Crystal, Symmetry, Case, Method, Remark, Theoretical energy band gap [eV], lab value
Zn7SSe6, Imm2, -, PBEsol, -, 1.3, -
3R-MoSSe, -, -1% equibiaxial strain in (0001), LDA, -, 0.6, "MoSSe (P3m1): optical gap 1.68 eV (film, 1 layer, photoluminescence)"
thallium fluorosilicate (Tl2SiF6), Fm-3m, -3% equibiaxial strain in (111), rev-vdW-DF2, -, 4.8, -
BiAlSe3, R3c, -, HSE06@PBE, -, 1.5, -
Ga4TeSeS2, P3m1, +1% equibiaxial strain in (0001), HSE06@PBE, -, 0.9, -
InGa3AlSb5, Imm2, +2.4% equibiaxial strain in (001), PBE+D4, -, 0.0, -
Mg2AsI, R3m, "+3% uniaxial strain along [11-20], other dimensions held", HSE06@PBE, -, 1.4, -
Al2B2N3As, Amm2, -, PBEsol, -, 0.0, -
AuAgAl, R3m, on the lattice of AuAgIn, TPSS, -, 0.0, -
Cu2FeSnS4, I-42m, +4.5% uniaxial strain along [110], PBE, -, 0.0, unstrained Cu2FeSnS4 (I-42m): band gap 1.3 eV
TaSbO5, I4mm, -, LDA, -, 1.6, -
2H-zinc monoselenide, -, -, LDA, -, 1.4, band gap 2.8 eV (wurtzite)
MgS2, R-3m, shear strain of +4.5% between the [0001] and [1-100] directions, GW (G0W0@PBE), -, 2.4, -
ordered MoS0.25Se1.75, Pm, +2% axial strain along [100] at fixed cross-section, PBE0@PBE, -, 1.9, -
WSeTe, R3m, -, HSE06, -, 1.1, -
CaPbZrTiO6, Aem2, -, HSE06, -, 4.1, -
tetragonal BaTiO3, P4mm, -1% biaxial strain in the (110) plane, BLYP, doubtful: it relaxed to a cell whose proportions differ from the given one's by over 8%, 1.8, unstrained BaTiO3 (P4mm): band gap 3.1 eV (bulk)
CuSn, P6/mmm, "(0001) in-plane biaxial strain of +2.4%, no out-of-plane cell relaxation", r²SCAN+rVV10, -, 0.0, -
tin(II) sulfate (SnSO4), -, "free-standing 2D crystal, strained +1% along both in-plane axes", PBE, -, 4.4, -
CdZnSc4O8, F-43m, at a pressure of 20 GPa, PBEsol0, -, 5.8, -
Zr2TiSSe5, Cm, +1% uniaxial strain along [010], r²SCAN+D3(BJ), -, 0.3, -
Co3NiCu, R3m, under uniaxial strain of +1.6% in the [0001] direction, PBE, -, 0.0, -
zincblende cadmium monosulfide, F-43m, under uniaxial strain of -1.5% in the [001] direction, PW91, -, 0.9, "unstrained CdS (zincblende, F-43m): band gap 2.4 eV (300 K, direct)"
CrB-type CuZr, -, -, rev-vdW-DF2, -, 0.0, -